DFT results

1. CaMgPd (Pnma): DFT (r2SCAN) volume 22.4 Å³/atom
2. SrCa2Bi2 (P-3m1), interstitial H atom: the study of a defect (r2SCAN, against HSE06's band edges) defect's formation energy in mid-gap, under the growth that favours it 1.27 eV
3. CsCl-type ScAu(110) slab: DFT (r2SCAN) work function 3.69 eV
4. tetragonal diplatinum silicide: DFT (r2SCAN) formation energy -0.77 eV/atom; vs experimental value: formation enthalpy -190 kJ/mol (298.15 K, calorimetry)